| compound | symmetry | measured | functional | average volume per atom [Å^3/atom] |
|---|---|---|---|---|
| BaMgSi | P4/nmm | volume = 27.88 Å³/atom (diffraction) | r2SCAN | 28.3 |